Computed values

1. L12 Pt3V: PET-OMat-S (machine-learned potential) atomic volume 15.0 A^3/atom [expt.: volume = 14.49 Å³/atom (diffraction)]
2. Ga4NPAs2 (I-4, tetragonal), +2% biaxial strain in the (001) plane: GFN1-xTB (tight binding) atomic volume 20.7 A^3/atom
3. TaVO5 (I4mm), at 20 GPa: PET-OMat-S+D3(BJ) (machine-learned potential) atomic volume 14.4 A^3/atom [expt.: TaVO5 (Pnma) at ambient pressure: volume = 16.19 Å³/atom (diffraction)]
4. Sc2Ti2O7 (Fd-3m): GGA-PBEsol atomic volume 10.6 A^3/atom
5. PdCo3Si8 (Cmmm, orthorhombic), at 4 GPa: GGA-PBE atomic volume 13.2 A^3/atom
6. Si4C3Ge (R3m, rhombohedral): r2SCAN+rVV10 atomic volume 13.3 A^3/atom
7. ZrSiC2 (R3m, rhombohedral): GGA-PBE atomic volume 13.5 A^3/atom
8. ZnMn2Si2 (Pmma): GGA-PBE atomic volume 13.0 A^3/atom
9. NiRuGeSi (P21, monoclinic), -0.5% uniaxial strain along [010]: GGA-PBEsol atomic volume 12.6 A^3/atom
10. ZrHf3O8 (P-4m2, tetragonal), +0.8% biaxial strain in the (110) plane: DFT-LDA atomic volume 10.7 A^3/atom
11. Sn2OH2 (C2/m, monoclinic), +1.5% biaxial strain in the (010) plane: DFT-LDA atomic volume 15.3 A^3/atom
12. ScZnTl (P63/mmc): GGA-PBE atomic volume 21.0 A^3/atom
13. Sb4S3Se3 (Pmc21, orthorhombic), +2.4% uniaxial strain along [001]: PBE+D3(BJ) atomic volume 25.0 A^3/atom
14. Mo3RuSi8 (Cmmm, orthorhombic): GGA-PBEsol atomic volume 14.9 A^3/atom
15. CuCa2 (Pnma, orthorhombic), +1.2% uniaxial strain along [100]: GGA-PBEsol atomic volume 29.1 A^3/atom
16. Sn2CGe (P3m1, trigonal): PET-OMat-S (machine-learned potential) atomic volume 22.8 A^3/atom
17. tetragonal rutile tin(IV) oxide, -1.6% biaxial strain in the (001) plane: DFT-LDA atomic volume 11.5 A^3/atom [expt.: unstrained SnO2 (P42/mnm): volume = 11.97 Å³/atom (diffraction)]
18. P2Pd (I4/mmm): vdW-DF-C09 atomic volume 15.0 A^3/atom
19. L12 triiron aluminide (Pm-3m, cubic): PET-OMat-S (machine-learned potential) atomic volume 12.2 A^3/atom
20. MoNb3O6 (R3, rhombohedral), +0.5% biaxial strain in the (0001) plane: GGA-PBEsol atomic volume 11.2 A^3/atom
21. Na2O (Pn-3m): PET-OMAD-S+D3(BJ) (machine-learned potential) atomic volume 20.1 A^3/atom [expt.: Na2O (Fm-3m): volume = 14.25 Å³/atom (diffraction)]
22. hcp Li (P63/mmc): r2SCAN+rVV10 atomic volume 21.0 A^3/atom [expt.: volume = 21.34 Å³/atom (78 K, diffraction)]
23. NiCoFePd (Pmmm, orthorhombic): GGA-PBE atomic volume 12.4 A^3/atom
24. InAsAl2N4 (P-42m, tetragonal): r²SCAN atomic volume 12.8 A^3/atom